Q: What does r²SCAN give for Sr2SnZrS2O4 (I4/m) (remark: doubtful: it includes the strain energy of another functional's geometry)?
A: The formation energy is -2.46 eV per atom.

Q: What does GGA-PBE give for ordered Ga0.5Al0.5P0.5Sb0.5 (Pmm2) (remark: doubtful: the gap is so narrow that the bands may be inverted)?
A: The effective mass of electrons is 0.15 m_e.

Q: What does PET-OMat-S (machine-learned potential) give for SnAg3P7 (P21/m)?
A: The formation energy is -0.06 eV per atom.

Task: estimate the AM05 result for Ni3Pd (P4/mmm) (-3.6% axial strain in the [110] direction).
Answer: DOS near EF (about ±0.2 eV) 1.814 states/eV per atom, spin polarisation of the electronic states near the Fermi level -78.34 % and largest single-site spin moment (m_max) 0.702 Bohr magnetons

Task: estimate the GGA-PBEsol result for Ba2PbO4 (barium orthoplumbate) (Pbam).
Answer: calculated Eg^dir 1.612 eV

Task: estimate the GGA-PBEsol result for In5RhDy (P4/mmm).
Answer: theoretical density 8.956 g/cc, avg. NN distance rNN 2.861 Å, unit-cell parameter a 4.584 Å, c-axis lattice parameter 7.408 Å and average nearest-neighbor distance at the 12-coordinate Dy site 3.209 Å
In experiments on it, a = 4.591, c = 7.394 Å (single crystal, single-crystal X-ray diffraction).

Q: What does r²SCAN give for Ru2TaTi (Fm-3m) (external pressure of 12 GPa)?
A: The atomic volume is 14.5 Å^3/atom.

Q: What does rev-vdW-DF2 give for MoNb3S8 (Pmm2) (+2% axial strain in the [001] direction) (remark: doubtful)?
A: The DOS near EF (about ±0.4 eV) is 0.575 states/eV per atom.

Task: estimate the GGA-PBE result for NiTiSi2 (Pmn21).
Answer: formation energy -0.55 eV per atom

Q: What does LDA give for ordered Ga0.5Al0.5As (P-4m2) (lattice fixed to that of GaAlP2)?
A: The calculated Eg is 1.22 eV.

Q: What does GGA-PBEsol give for Sn2AgAu (Pmma)?
A: The DOS near EF (about ±0.2 eV) is 0.341 states/eV per atom.

Q: What does PW91 give for FeCo3 (Pm-3m)?
A: The wavenumber of the lowest-lying optical phonon at the Brillouin zone centre (negative if imaginary) is 186.6 cm⁻¹.

Task: estimate the CHGNet 0.3.0 (machine-learned potential) result for ordered Na0.25Rb0.75H (Pmmm) (-1% axial strain in the [010] direction).
Answer: atomic volume 23.4 Å^3/atom

Task: estimate the GGA-PBE result for MoHfSi (Pnma) (+3.38% shear, axes [100] and [010]).
Answer: DOS near EF (about ±0.4 eV) 0.433 states/eV per atom

Q: What does GGA-PBEsol give for rhombohedral lithium metaniobate (R3c)?
A: The E − E(C2/c) is -42.00 meV per atom.

Q: What does HSE06@PBE give for In2NCl (Pmn21)?
A: The calculated Eg is 1.56 eV.